formula, symmetry, case, method, result, measured
TiSn3S4Se4, P3m1, -1.5% isotropic strain within the (0001) plane, PBE+D3(BJ), length of lattice vector a 3.628 Å; length of lattice vector c 23.92 Å; mass per unit volume 5.165 g/cm^3; average nearest-neighbor distance 2.588 Å; minimum distance from Se to its nearest neighbors 2.604 Å; longest center-to-vertex distance in the Se coordination polyhedron 2.676 Å, -
BiSbTe3, Cm, -, PBE+D3(BJ), length of lattice vector a 15.41 Å; lattice parameter b 4.279 Å; length of lattice vector c 9.654 Å; mass per unit volume 7.468 g/cm^3; average nearest-neighbor distance 2.943 Å; β angle of the conventional unit cell 94.11 deg, -
L11 CoPt, -, -, PBE, length of lattice vector a 2.701 Å; length of lattice vector c 12.93 Å; mass per unit volume 15.49 g/cm^3; average nearest-neighbor distance 2.660 Å; smallest separation between any platinum atom and another atom 2.660 Å, CoPt (P4/mmm): density 15.5 g/cm³ (equiatomic permanent-magnet alloy)
Mg2B2O5 (magnesium pyroborate), P-1, -, PBE, length of lattice vector a 3.155 Å; lattice parameter b 6.213 Å; length of lattice vector c 9.300 Å; mass per unit volume 2.831 g/cm^3; average nearest-neighbor distance 1.515 Å, "a = 6.156, b = 9.223, c = 3.122 Å (on the paper's own axes), density 2.92 g/cm³ (triclinic)"
TiV3O8, Pmm2, -, PBE, length of lattice vector a 6.489 Å; lattice parameter b 6.500 Å; length of lattice vector c 5.791 Å, -
Ni4FeRu3, R-3m, -, PBE, length of lattice vector a 5.175 Å; length of lattice vector c 12.68 Å; mass per unit volume 10.06 g/cm^3; average nearest-neighbor distance 2.587 Å; minimum distance from Ru to its nearest neighbors 2.587 Å; longest center-to-vertex distance in the Ru coordination polyhedron 2.588 Å, -
In2GaAs3, Imm2, -1% biaxial strain in the (001) plane, PBE, length of lattice vector a 4.224 Å; lattice parameter b 12.68 Å; length of lattice vector c 6.103 Å; mass per unit volume 5.327 g/cm^3; average nearest-neighbor distance 2.550 Å; minimum distance from As to its nearest neighbors 2.490 Å, -
La2AuGe3Si3, Amm2, under 1 GPa pressure, PBEsol, length of lattice vector a 4.149 Å; lattice parameter b 4.036 Å; length of lattice vector c 22.33 Å; mass per unit volume 6.900 g/cm^3; average nearest-neighbor distance 2.571 Å; minimum distance from Si to its nearest neighbors 2.388 Å, -
LaMnSi2, Cmcm, -2% isotropic strain within the (100) plane, PBEsol, length of lattice vector a 4.182 Å; lattice parameter b 17.16 Å; length of lattice vector c 3.912 Å; mass per unit volume 5.913 g/cm^3; average nearest-neighbor distance 2.511 Å; minimum distance from La to its nearest neighbors 3.077 Å, "LaMnSi2 (Cmcm): a = 4.191, b = 17.68, c = 4.073 Å (powder X-ray diffraction, on the paper's own axes)"
PbGe2C, P3m1, at 1 GPa, rev-vdW-DF2, length of lattice vector a 3.237 Å; length of lattice vector c 8.524 Å; mass per unit volume 7.823 g/cm^3; average nearest-neighbor distance 2.240 Å; minimum distance from C to its nearest neighbors 1.956 Å; longest center-to-vertex distance in the C coordination polyhedron 1.956 Å, -
Sr2RuNbO6, I4/m, -4.5% isotropic strain within the (001) plane, PBE, length of lattice vector a 5.391 Å; length of lattice vector c 8.358 Å; mass per unit volume 6.360 g/cm^3; average nearest-neighbor distance 2.092 Å; minimum distance from Nb to its nearest neighbors 1.936 Å; longest center-to-vertex distance in the Nb coordination polyhedron 2.067 Å, -
SrLa2SnO6, P2_1/c, under 3 GPa pressure, PBEsol, length of lattice vector a 8.948 Å; lattice parameter b 5.623 Å; length of lattice vector c 5.964 Å; mass per unit volume 6.421 g/cm^3; average nearest-neighbor distance 2.159 Å; minimum distance from La to its nearest neighbors 2.230 Å, -
Mg2GeSnN4, Pc, +1% isotropic strain within the (001) plane, PBE, length of lattice vector a 5.439 Å; lattice parameter b 6.892 Å; length of lattice vector c 5.704 Å; mass per unit volume 4.597 g/cm^3; average nearest-neighbor distance 1.992 Å; minimum distance from N to its nearest neighbors 1.890 Å, -
Sc2In, P63/mmc, -0.5% biaxial strain in the (11-20) plane, PBEsol, length of lattice vector a 4.977 Å; length of lattice vector c 6.170 Å; mass per unit volume 5.114 g/cm^3; average nearest-neighbor distance 2.945 Å; minimum distance from Sc to its nearest neighbors 2.875 Å; longest center-to-vertex distance in the Sc coordination polyhedron 3.276 Å, "unstrained Sc2In (P63/mmc): a = 5.05, c = 6.3 Å (powder)"
Y3InGa3AlN8, Pm, +1% uniaxial strain along [001], PBE, length of lattice vector a 5.997 Å; lattice parameter b 3.472 Å; length of lattice vector c 11.19 Å; mass per unit volume 5.201 g/cm^3; average nearest-neighbor distance 2.032 Å; minimum distance from In to its nearest neighbors 2.136 Å, -
TiHfCN, R3m, uniaxial strain ε = +1.2% along [0001], PBE, length of lattice vector a 3.146 Å; length of lattice vector c 15.59 Å; mass per unit volume 9.412 g/cm^3; average nearest-neighbor distance 2.212 Å; minimum distance from Ti to its nearest neighbors 2.181 Å; longest center-to-vertex distance in the Ti coordination polyhedron 2.226 Å, -